At the DFT (LDA) level, Au<sub>2</sub>Ni<sub>5</sub>Rh<sub>4</sub> in P-1 (on the lattice of Co2Rh4Ni5) shows a theoretical band gap of 0.00 eV.
At the DFT-HSE06 level, CdO in Fm-3m shows a theoretical band gap of 0.89 eV. In experiments on CdO (Fm-3m), the band gap is 0.8 eV.
According to DFT-r2SCAN, FeHfO<sub>9</sub>RuSr<sub>3</sub> in P3m1 (remark: doubtful) has a theoretical band gap of 0.00 eV.
According to AM05, AuCu in Pm-3m (+2.4% biaxial strain in the (001) plane) has a theoretical band gap of 0.00 eV.
According to SCAN, C<sub>12</sub>H<sub>12</sub>Br<sub>12</sub> in P-1 has a theoretical band gap of 3.42 eV.
According to DFT-HSE06, gallium orthovanadate (GaVO<sub>4</sub>) in C2/m has a theoretical band gap of 3.62 eV.
At the HSE06+D3 level, H<sub>3</sub>Nb<sub>2</sub>Se<sub>6</sub>Ta in Cm (Cm order with 33% unlike pairs) shows a theoretical band gap of 2.12 eV.
According to TASK, Ag2HgSiS2Se2 in Fmm2 has a theoretical band gap of 0.93 eV.